Simulation summary

According to DFT (r2SCAN), the (101) surface of Hf5AlPb2 in I4/mcm (12.3 Å film) has a mean distance to the nearest neighbour of 2.867 Å, a distance between the film's outermost nuclei of 11.12 Å and a shortest distance between two atoms of 2.753 Å.
Experimentally, bulk TaNO (P21/c) has a band gap of 2.5 eV. According to hybrid DFT (HSE06), TaNO(100) in I4₁md (thickness t = 7.8 Å) has a theoretical band gap of 3.11 eV.
According to r²SCAN+rVV10, Nb on the Ge site in Mn₂CoGe in F-43m (site fraction 1/8) has a density of states within about 0.4 eV of the Fermi level of 0.562 states/eV per atom, a spin polarisation near the Fermi level of -37.19 %, a net spin moment of the cell of 66 μB and a largest spin moment on one atom of 3.756 μB.
According to DFT (r2SCAN), Cd on the Ag site in KAgC₂ in P4/mmm (site fraction 1/8) has a lattice constant a of 4.236 Å, a lattice constant c of 5.292 Å, a mean distance from the doped site to its 2 nearest neighbours of 2.031 Å and a change in volume per atom of -0.840 %.
At the DFT (r2SCAN) level, Mg on the In site (site 3 of 4) in In₄Ga₂AlP₇ in R3m (site fraction 1/12) shows a theoretical widest gap near the Fermi level of 0.975 eV and a theoretical gap between filled and empty levels of 0.000 eV.
At the PET-OMat-S (machine-learned potential) level, Cs₂PdI₂Cl₄(100) in I4/mmm (thickness t = 4.0 Å) shows a surface energy of 0.10 J/m².
According to vdW-DF-cx, a neutral Sr vacancy defect in Sr₂Ag₄In₃Al in P-4m2 (supercell of 30 atoms) has a density of states within about 0.4 eV of the Fermi level of 0.488 states/eV per atom.
According to DFT (r2SCAN), In5Se6 in C2/m has a lattice constant a of 6.992 Å, a lattice constant b of 12.07 Å and a lattice constant c of 7.130 Å.
At the MACE-MPA-0 (machine-learned potential) level, Lu₂ZrTiO₇ in Imma shows an elastic Debye temperature of 511.8 K.
At the r²SCAN+rVV10 level, the (100) surface of In4AlAs5 in I-4 (14.2 Å film) shows a surface energy of 1.03 J/m².
According to DFT (LDA), Ta on the W site in TiW₂NbSe₈ in P-6m2 (site fraction 1/8) (remark: doubtful: the cells may differ in a second way, such as a distortion that only some of them made, so their differences needn't come from the stated change) has a density of states within about 0.4 eV of the Fermi level of 0.436 states/eV per atom.
Experimentally, SrY2O4 (Pnma) has a shear modulus of 64 GPa (polycrystal, 99% dense, ultrasonic pulse-echo), a Young's modulus of 162 GPa (polycrystal, 99% dense, ultrasonic pulse-echo), a longitudinal speed of sound of 6.175 km/s (polycrystal, 99% dense, ultrasonic pulse-echo), a transverse speed of sound of 3.479 km/s (polycrystal, 99% dense, ultrasonic pulse-echo) and a Debye temperature of 471 K (polycrystal, 99% dense, from elastic constants, from ultrasonic speeds of sound). At the DFT (r2SCAN) level, strontium yttrium oxide (SrY₂O₄) in Cmcm shows a shear modulus (Hill average) of 63.74 GPa, a Young's modulus (Hill average) of 164.2 GPa, a Poisson's ratio (Hill average) of 0.288, a longitudinal speed of sound in a polycrystal of 6.384 km/s, a transverse speed of sound in a polycrystal of 3.485 km/s and an elastic Debye temperature of 470.3 K.